* CuPt [C2/m], (100)-oriented surface, 6.6 Å thick: DFT (PBEsol) mean density of states in a window of roughly ±0.2 eV centred on E_F 0.914 states/eV per atom
* FeZr2 [I4/mcm], neutral Vac_Fe center, 24-atom host supercell: DFT (PBEsol) mean density of states in a window of roughly ±0.4 eV centred on E_F 1.176 states/eV per atom
* ScGaO3 [R3c]: DFT (PBEsol) density 5.088 g/cm^3, mean nearest-neighbour (NN) spacing 1.960 angstrom, unit-cell edge length a 5.173 angstrom, length of lattice vector c 13.75 angstrom, mean Ga–neighbor distance (6 nearest neighbors) 2.022 angstrom
* Cd3Te2Se [Cm]: DFT (PBE) formation energy -0.50 eV/atom
* AlNi [R-3m]: DFT (PBE) mean density of states in a window of roughly ±0.4 eV centred on E_F 0.432 states/eV per atom
* AsSbSTe2, neutral S_As center in a sheet, with +1.5% equibiaxial in-plane strain applied to a 35-atom cell: DFT (PBEsol) (remark: doubtful) net μ_spin per cell 0.332 Bohr magnetons, maximum spin magnetic moment on a single atom 0.048 Bohr magnetons
* ordered Sb2Se1.5Te1.5 [Pmn21]: DFT-LDA calculated E_g^dir 0.408 eV
* Cd6ZnMgS3Se5 [Cm]: r2SCAN meta-GGA harmonic mean of the directional hole effective masses 0.387 m_e
* Zr2Au [I4/mmm], (001)-oriented surface, 11.4 Å thick: DFT-LDA E_vac − E_F 4.21 eV
* InTiO3 [R3c]: SevenNet-0 (machine-learned potential) formation energy -2.23 eV/atom
* tetragonal WSi2 [I4/mmm], (101) surface, 12.0 Å film: AM05 E_vac − E_F 4.92 eV; vs experiment: WSi2 (I4/mmm): work function 4.62 eV
* rock-salt MgSe [Fm-3m], (001)-oriented surface, 8.2 Å thick: DFT (PBE) electron affinity χ 3.48 eV
* Zn2Hg2CdMg3Te8 [C2]: GLLB-SC harmonic mean of the directional hole effective masses 0.276 m_e
* NaY2ScS4 [C2/m], (010) surface, 3.9 Å film: vdW-DF-cx E_vac − E_F 2.29 eV
* CuAu, slab cut parallel to the (110) plane, thickness ≈ 10 Å, Ti substituted for the outermost Au: DFT (PBEsol) (remark: doubtful) mean density of states in a window of roughly ±0.2 eV centred on E_F 0.989 states/eV per atom
* La2SO6 [C2/c]: HSE06@PBE calculated E_g^dir 7.856 eV; vs experiment: band gap 5.3 eV (monoclinic)
* GaInCu2O4 [P-3m1], Si_Ga center, 1 of 4 replaced: DFT-LDA (remark: doubtful: it includes the strain energy of another functional's geometry) energy of substitution -0.44 eV
* AlGa2PAs2 [C2]: DFT (PBEsol) formation energy -0.38 eV/atom
* monoclinic Ga2Se3: HSE06@PBE calculated bandgap energy 1.95 eV; vs experiment: band gap 2.04 eV (β, 77 K, indirect, electroabsorption)
* PtNiSi2 [Pmn21], (100) surface, 3.5 Å film: revPBE mean density of states in a window of roughly ±0.2 eV centred on E_F 0.723 states/eV per atom
* Ti4N4SO [Cm], C substituting for N (site 1 of 2), 1 in 12: r2SCAN meta-GGA net μ_spin per cell 1 Bohr magnetons, maximum spin magnetic moment on a single atom 0.373 Bohr magnetons
* PbSn3Se2S2 [P4/mmm]: r2SCAN meta-GGA (remark: doubtful: the cell and its end members may not have kept one structure) ΔE_mix vs. Pm-3m Sn3PbSe4 and Pm-3m Sn3PbS4 17.11 meV atom⁻¹
* chalcopyrite InCuSe2 [I-42d], (110)-oriented surface, 8.3 Å thick: r2SCAN meta-GGA ionisation energy 5.15 eV; vs experiment: InCuSe2 (I-42d): ionisation energy 5.65 eV (single crystal, (011) face, photoelectron spectroscopy)
* ZrTiNbN3 [Imm2]: PW91 mean density of states in a window of roughly ±0.4 eV centred on E_F 0.405 states/eV per atom